{"compound": "BiK2YSeS3", "space_group": "Pm, #6", "method": "PET-OMAD-S (machine-learned potential)", "mean atomic volume [Å3/atom]": 26.6}
{"compound": "Zn3Cu", "space_group": "I4/mmm, #139", "method": "PET-OMAD-S (machine-learned potential)", "mean atomic volume [Å3/atom]": 13.0}
{"compound": "strontium gallium tantalate", "space_group": "C2/m, #12", "method": "r2SCAN", "mean atomic volume [Å3/atom]": 12.3, "measured": "Sr2GaTaO6 (I4/m): volume 12.27 Å³/atom (298 K, diffraction)"}
{"compound": "In4NP2As", "space_group": "R3m, #160", "system": "at 6 GPa", "method": "r2SCAN", "mean atomic volume [Å3/atom]": 22.1}
{"compound": "Pb2SrBaBr8", "space_group": "P-1, #2", "method": "r²SCAN+rVV10+SOC", "mean atomic volume [Å3/atom]": 36.9}
{"compound": "Zn3PbS4", "space_group": "P-43m, #215", "method": "PBEsol", "mean atomic volume [Å3/atom]": 22.5}
{"compound": "VSe", "space_group": "P63/mmc", "system": "-2% uniaxial strain along [0001]", "method": "HSE06", "remark": "not the ground state", "mean atomic volume [Å3/atom]": 19.2, "measured": "unstrained VSe (P63/mmc): volume 16.59 Å³/atom (diffraction)"}
{"compound": "AuCs4Br3", "space_group": "Cmmm, #65", "method": "vdW-DF-cx", "mean atomic volume [Å3/atom]": 46.3}
{"compound": "InAgAuCa", "space_group": "F-43m, #216", "method": "r²SCAN+SOC", "mean atomic volume [Å3/atom]": 21.1}
{"compound": "TaAlSn2O6", "space_group": "R-3, #148", "method": "rMS-RPBEl", "mean atomic volume [Å3/atom]": 12.2}
{"compound": "CsSbN", "space_group": "C2/m, #12", "method": "r2SCAN", "mean atomic volume [Å3/atom]": 36.7}
{"compound": "Al3InSbAs3", "space_group": "P3m1, #156", "system": "-1.5% biaxial strain in the (10-10) plane", "method": "r2SCAN", "mean atomic volume [Å3/atom]": 25.3}
{"compound": "SnPt2Zr2Si", "space_group": "R3m, #160", "method": "r2SCAN", "mean atomic volume [Å3/atom]": 20.3}
{"compound": "CsNaS", "space_group": "P42/mmc", "method": "PBEsol", "mean atomic volume [Å3/atom]": 35.5, "measured": "CsNaS (P4/nmm): volume 30.43 Å³/atom (diffraction)"}
{"compound": "titanium disilicide", "space_group": "P2_1/m, #11", "method": "r2SCAN", "mean atomic volume [Å3/atom]": 14.2, "measured": "TiSi2 (Fddd): volume 14.14 Å³/atom (diffraction)"}
{"compound": "W4TaHf", "space_group": "Cmmm, #65", "method": "TM", "mean atomic volume [Å3/atom]": 16.8}
{"compound": "cubic double perovskite strontium aluminum niobate", "method": "OFR2", "mean atomic volume [Å3/atom]": 11.7}
{"compound": "zinc titanium nitride", "space_group": "I-42d, #122", "system": "+4.5% biaxial strain in the (001) plane", "method": "PET-OMat-S (machine-learned potential)", "mean atomic volume [Å3/atom]": 12.6}
{"compound": "Ba4SrAu2S7O", "space_group": "Cm", "system": "+3% biaxial strain in the (100) plane", "method": "PET-MAD-S 1.6 (machine-learned potential)", "mean atomic volume [Å3/atom]": 27.2}
{"compound": "lithium orthoniobate", "space_group": "I4/mmm, #139", "system": "at 1.5 GPa", "method": "PBEsol", "mean atomic volume [Å3/atom]": 8.7, "measured": "Li3NbO4 (C2/m) at ambient pressure: volume 9.48 Å³/atom (300 K, diffraction)"}
{"compound": "BaMgTe2", "space_group": "P4/mmm", "method": "PET-OMAD-S (machine-learned potential)", "mean atomic volume [Å3/atom]": 35.3}
{"compound": "Ga2In2AsSbP2", "space_group": "Pm, #6", "system": "at 2 GPa", "method": "PBEsol", "mean atomic volume [Å3/atom]": 24.6}
{"compound": "Ca5SrS2Se4", "space_group": "C2/m, #12", "method": "PET-OMat-S (machine-learned potential)", "mean atomic volume [Å3/atom]": 26.2}
{"compound": "magnesium orthosilicate", "space_group": "I-42d, #122", "system": "at 6 GPa", "method": "r²SCAN+D3(BJ)-ATM", "mean atomic volume [Å3/atom]": 10.2, "measured": "Mg2SiO4 (Pnma) at ambient pressure: volume 10.34 Å³/atom (diffraction)"}
{"compound": "MoTiNb2", "space_group": "Cmm2, #35", "method": "SCAN", "mean atomic volume [Å3/atom]": 16.9}
{"compound": "In3SbS3", "space_group": "Cm, #8", "method": "PBEsol", "mean atomic volume [Å3/atom]": 30.5}
{"compound": "tetragonal SiS2", "space_group": "I-42d", "method": "SCAN+rVV10", "mean atomic volume [Å3/atom]": 21.6, "measured": "volume 21.34 Å³/atom (diffraction)"}
{"compound": "Zn3Se2Te", "space_group": "P3m1", "method": "sX-LDA", "mean atomic volume [Å3/atom]": 24.4}
{"compound": "In4N3As", "space_group": "P3m1, #156", "method": "PET-OMat-S (machine-learned potential)", "mean atomic volume [Å3/atom]": 18.9}
{"compound": "PbCuAsO4", "space_group": "P-1, #2", "method": "r²SCAN+rVV10", "mean atomic volume [Å3/atom]": 14.7}
{"compound": "molybdenum monoarsenide", "space_group": "P-6m2, #187", "system": "-2% uniaxial strain along [0001]", "method": "SevenNet-0 (machine-learned potential)", "mean atomic volume [Å3/atom]": 16.4}
{"compound": "Cr3Si-type RhNb3", "method": "r²SCAN+SOC", "mean atomic volume [Å3/atom]": 17.1, "measured": "volume 16.73 Å³/atom (diffraction)"}